tetragonal La2Ni2FeRuAl4 [P-4m2, tetragonal] / DFT (PBEsol) / net magnetization 0.14 μB per atom
UPb2TeO8 [P21/c], (001) surface, 11.9 Å film / HSE06 hybrid DFT / ionization energy 6.61 eV
rhombohedral Cd6S5Se [R3, rhombohedral], neutral Se on the S site (SeS) (site 1 of 3), 24-atom cell / DFT (PBEsol) / calculated largest energy gap near the Fermi level 0.953 eV / calculated highest occupied to lowest unoccupied eigenvalue gap 0.953 eV
tetragonal Cs2NaAuF6 [I4/mmm, tetragonal], O replacing F (OF) (6-fold site), 1 in 18 / HSE06 hybrid DFT / calculated highest occupied to lowest unoccupied eigenvalue gap 2.790 eV / total magnetic moment per cell 1 μB / largest local magnetic moment (spin contribution) 0.720 μB
orthorhombic Al5P2Sb3 [Imm2, orthorhombic] / SCAN+rVV10 / hole conductivity effective mass (directional harmonic mean) 0.316 mₑ
rock-salt potassium bromide [Fm-3m, cubic] / DFT (PBEsol) / mean atomic volume 35.2 Å³ per atom; vs observed: volume = 35.69 Å³/atom (diffraction)
monoclinic Ag5Cu4 [C2/m, monoclinic], Pt replacing Ag (PtAg) (site 2 of 3), 1 in 20 / DFT (PBEsol) / substitution energy -0.34 eV
tetragonal Y3Ru2Zn [P4/mmm, tetragonal] / DFT (PBEsol) / lowest q = 0 optical phonon frequency ν_opt (minus sign if imaginary) 69.22 cm^-1
hexagonal TiTaAlN [P-6m2, hexagonal], neutral N vacancy (VN), 32-atom cell, from the pure elements / PET-OMAD-S (machine-learned potential) / energy of formation 3.63 eV
monoclinic BaCoTaO5 [C2/c, monoclinic] / HSE06 hybrid DFT / net magnetization 0.50 μB per atom
VMo [P4/nmm], (100) surface, 12.2 Å film / r2SCAN meta-GGA / nearest-neighbor distance averaged over all atoms 2.563 angstrom / distance between the top and bottom atomic planes of the slab 10.59 angstrom / min. internuclear distance 2.483 angstrom
orthorhombic FeIr3Zn2 [Cmmm, orthorhombic], neutral Zn on the Fe site (ZnFe), 36-atom cell / r2SCAN meta-GGA / near-Fermi-level density of states (DOS, window half-width ≈ 0.4 eV) 0.555 states/eV per atom / spin polarisation in the vicinity of the Fermi level 16.37 % / total magnetic moment per cell 21.25 μB / largest local magnetic moment (spin contribution) 3.372 μB
tetragonal Mg3TiRh4 [P4/mmm, tetragonal], neutral Rh vacancy (VRh), 32-atom cell / TM / near-Fermi-level density of states (DOS, window half-width ≈ 0.4 eV) 0.410 states/eV per atom
delafossite PdCoO2, B replacing Co (BCo), 1 in 7 / HSE06 hybrid DFT / substitution energy -0.05 eV
orthorhombic scandium oxybromide [Pmmn, orthorhombic], freestanding sheet, 3 layers / r2SCAN+D3(BJ) / CBM depth below vacuum 3.86 eV
rhombohedral Mg2CoWO6 [R3, rhombohedral], Ni replacing Mg (NiMg) (site 1 of 2), 1 in 8 / DFT (PBEsol) / total magnetic moment per cell 14 μB / largest local magnetic moment (spin contribution) 2.472 μB
tetragonal Ba2HfSe4 [I4/mmm, tetragonal], (100) face, 5.1 Å film / DFT (PBEsol) / ionization energy 4.77 eV
tetragonal indium monotelluride / PET-MAD-S 1.6 (machine-learned potential) / mean atomic volume 33.2 Å³ per atom; vs observed: InTe (Fm-3m): volume = 29.22 Å³/atom (diffraction)
tetragonal Cs3RbPd2H8 [P-4, tetragonal] / HSE06 hybrid DFT / calculated electronic band gap 4.22 eV
HgGeS [P3m1], (11-20) surface, 10.7 Å film / HSE06 hybrid DFT / ionization energy 5.42 eV
YPtAg, film with its surfaces parallel to the (010) planes, about 14 Å thick (on the ordered crystal's own axes), with Lu for the outermost Y / HSE06 hybrid DFT / calculated electronic band gap 0.00 eV
rhombohedral Sc3Pt4In [R-3m, rhombohedral] / vdW-DF3-opt2 / near-Fermi-level density of states (DOS, window half-width ≈ 0.2 eV) 0.504 states/eV per atom
tetragonal VSn [I4/mmm, tetragonal], (001) face, 7.4 Å film / DFT (PBEsol) / E_surf 0.72 J m-2
cubic YScAgIn [F-43m, cubic], neutral Sc on the Y site (ScY), 32-atom cell, from the pure elements / r2SCAN+SOC / energy of formation 0.14 eV
monoclinic Bi2Sb4SeTe8 [C2/m, monoclinic], freestanding sheet, 1 layer / r2SCAN+D3(BJ) / hole conductivity effective mass (directional harmonic mean) 0.416 mₑ
SrRuO3 [C2221], Pb substituting for Sr (10-fold site), 1 in 8 / HSE06 hybrid DFT (remark: doubtful: the cells may differ in a second way, such as a distortion that only some of them made, so their differences needn't come from the stated change) / near-Fermi-level density of states (DOS, window half-width ≈ 0.4 eV) 0.204 states/eV per atom
trigonal BeCdSSe [P3m1, trigonal], (11-20) face, 13.3 Å film / HSE06 hybrid DFT / ionization energy 5.69 eV
tetragonal cesium tetrachloroplatinate [P4/mmm, tetragonal] / r2SCAN+D3(BJ)-ATM / calculated largest energy gap near the Fermi level 2.395 eV / calculated highest occupied to lowest unoccupied eigenvalue gap 2.395 eV
tetragonal In2GaTe2Se [I4mm, tetragonal], (100) face, 6.3 Å film / HSE06 hybrid DFT / vacuum work function 4.54 eV
hexagonal Cs2AgAuTe2 [P-6m2, hexagonal], (11-20) face, 4.7 Å film / DFT-LDA (remark: doubtful: it includes the strain energy of another functional's geometry) / E_surf 0.36 J m-2
CuSnSbSe3 [P21/m], neutral Sb-on-Se antisite (next to 3 Cu), 24-atom cell, from the pure elements / rev-vdW-DF2 (remark: doubtful: it includes the strain energy of another functional's geometry) / energy of formation 1.17 eV
rhombohedral Y6UO12 [R-3, rhombohedral], neutral Y self-interstitial (Y_i), 38-atom cell / LDA+U / total magnetic moment per cell 3 μB / largest local magnetic moment (spin contribution) 1.496 μB